Simulation summary

Q: What does AM05 give for Gd$_3$Ga$_5$O$_{12}$ in Ia$\bar{3}$d?
A: The isotropic shear modulus is 80.5 GPa, the orientation-averaged Young's modulus is 207 GPa, the ν$_{iso}$ is 0.287, the C11 is 263 GPa, the C12 is 112 GPa and the C13 is 112 GPa.
Experimentally, it has a shear modulus of 88 GPa (garnet, single crystal, average from measured elastic constants, Brillouin scattering), a Young's modulus of 226.2 GPa (garnet, 298 K, Hill average of single-crystal stiffnesses), a Poisson's ratio of 0.282 (garnet, single crystal, 293 K, Hill average of single-crystal constants, adiabatic, ultrasonic pulse), a C11 of 285.7 GPa (ultrasonic velocities) and a C12 of 116 GPa (garnet).

Task: estimate the vdW-DF3-opt2 result for Eu$_2$O$_2$(SO$_4$) in C2/c.
Answer: cell parameter a 13.643 angstrom, length of lattice vector b 4.216 angstrom, cell length c 8.170 angstrom and β angle 107.78 deg

Task: estimate the DFT (r2SCAN) result for CeS in Fm$\bar{3}$m.
Answer: E$_{form}$ -2.36 eV per atom
When it is measured, the formation enthalpy is -459.4 kJ/mol, or -2.381 eV/atom (298 K).

Q: What does r2SCANh give for ZrGeTe$_4$ in Cmc2$_1$ (structure from r2SCAN with the rVV10 vdW correction)?
A: The calculated minimum direct band gap is 0.97 eV.

Task: estimate the r2SCAN+U result for CoSb2O6 in P42/mnm.
Answer: E$_{form}$ -1.64 eV per atom

Q: What does HSEsol give for chalcopyrite CuAlS2 in I-42d?
A: The E$_{form}$ is -1.00 eV per atom.

Task: estimate the vdW-DF-cx result for calcite-type VBO$_3$.
Answer: mean atomic volume 8.8 Å^3/atom
When it is measured, the volume is 8.64 Å³/atom (diffraction).

Q: What does PBE0 give for Cs2ZnSn3Se8 in P212121 (remark: it relaxed far from the starting structure)?
A: The mean atomic volume is 36.1 Å^3/atom.
In the lab, it shows a volume of 32.44 Å³/atom (293 K, diffraction).

Task: estimate the B3LYP result for D019 Mg$_{0.75}$Cd$_{0.25}$.
Answer: Θ$_D$ 281 K
Experiment gives it a Debye temperature of 290 K (calorimetric, low-temperature limit).

Q: What does PBE+D3 give for CsCl-type TlBr in Pm$\bar{3}$m (remark: D3 may have made this false)?
A: The cell parameter a is 4.086 angstrom.
Measurements on it find a = 3.97 Å (CsCl type, 298 K).

Q: What does AM05 give for CsCl-type LaAg in Pm-3m?
A: The mean atomic volume is 26.6 Å^3/atom.
Experiment gives LaAg (Pm-3m) a volume of 26.58 Å³/atom (diffraction).

Q: What does optB88-vdW give for rock salt UN?
A: The net magnetic moment μ is 0.67 μB per atom.